Crystal  Space group  System  Functional  Remark  Result  observed
BaSrYAlO5  Ima2  -  an estimate of Ce³⁺'s light (PBEsol ΔSCF and a learned potential's force constants)  -  estimated Stokes shift of Ce³⁺ 0.25 eV; estimated width of each of Ce³⁺'s two emission bands at 300 K 206 meV  -
chalcopyrite MgSiP2  -  neutral Mg monovacancy, under magnesium-rich conditions  r2SCAN meta-GGA  -  defect formation energy 4.29 eV  -
Li2SiTeO6  R3  -  r2SCAN+rVV10  -  shear modulus 51 GPa; Young's modulus 133 GPa  -
Ca7PtGa16Se16S16  P2  -  DFT (PBEsol)  -  volume 22.9 Å³ per atom  -
AgBO2  Cc  -  r2SCAN meta-GGA  -  density 4.38 g/cm³; energy above competing phases 63 meV/atom; cohesive energy 5.31 eV/atom  -
ordered Hg0.25Zn0.75S  Pmn21  -  r2SCAN+rVV10  -  density 5.26 g/cm³; energy above competing phases 18 meV/atom; cohesive energy 3.04 eV/atom  -
Cu2ZnIn2S5  Cm  -  HSE06 hybrid DFT  -  volume 21.2 Å³ per atom  -
Ca3AlN3  P21/c  -  r2SCAN+rVV10  -  shear modulus 54 GPa; Young's modulus 139 GPa  -
WTeSe  P63mc  -  HSE06 hybrid DFT  -  calculated least direct gap 1.67 eV; calculated band gap with spin-orbit coupling 1.28 eV  -
GaAlS3  Pnma  -  r2SCAN+rVV10  -  volume 20.5 Å³ per atom  -
Co3Ni(0001)  P63/mmc  -  PET-MAD, on structures that it relaxed and DFT didn't  on (0001), next to Co  barrier to splitting gaseous H2O by a learned potential, which relaxed the structures 0.04 eV; barrier to splitting adsorbed H2O by a learned potential, which relaxed the structures 0.59 eV; transition-state energy for splitting H2O by a learned potential, which relaxed the structures 0.04 eV; energy of H2O's fragments side by side by a learned potential, which relaxed the structures -1.55 eV  -
TiTa3Si2  P21/m  -  r2SCAN meta-GGA  -  density 11.06 g/cm³; energy above competing phases 24 meV/atom; cohesive energy 6.94 eV/atom; states at Fermi level 0.25 per eV per atom  -
Mg3(PO4)2  Cmce  -  HSE06 hybrid DFT  -  net moment 0.00 μB per atom  -
YBiO4  I41/a  -  r2SCAN+rVV10  -  density 7.67 g/cm³; energy above competing phases 9 meV/atom; cohesive energy 5.32 eV/atom  -
Sc2Co3Si  P63/mmc  -  r2SCAN meta-GGA  -  volume 13.8 Å³ per atom  volume = 13.96 Å³/atom (diffraction)
PdAlSi  F-43m  -  r2SCAN meta-GGA  -  bulk modulus 141 GPa  -
Zr4H  P3m1  -  r2SCAN meta-GGA  -  energy of formation -0.11 eV per atom  -
(As2H4)(H2S)6(As4S4)4  P1  -  r2SCAN+rVV10  -  energy of formation -0.13 eV per atom  -
SrCaN  C2/m  (100) surface  r2SCAN+rVV10  -  work function 3.45 eV  -
Pb3TaF11  Fmmm  element: F, temperature: 800, vacancies: 0  PET-MAD corrected by r2SCAN+rVV10, by classical dynamics  -  log10 of F's tracer diffusion coefficient (or its upper limit) at 800 K in the perfect crystal, in dynamics under a potential corrected by DFT -5.58 cm²/s; log ionic conductivity of F (or its upper limit) at 800 K in the perfect crystal -0.56 log₁₀ of S/cm  -
SnSi5  C2/m  -  r2SCAN+rVV10  -  net moment 0.00 μB per atom  -
GdBi11Ge12Te36  C2  -  HSE06 hybrid DFT  -  calculated least direct gap 0.66 eV  -
Zr2SnGeSbTe  P4mm  -  r2SCAN meta-GGA  -  volume 22.9 Å³ per atom  -
Li12Cu10Te11  C2  -  r2SCAN+rVV10  -  calculated band gap 1.53 eV  -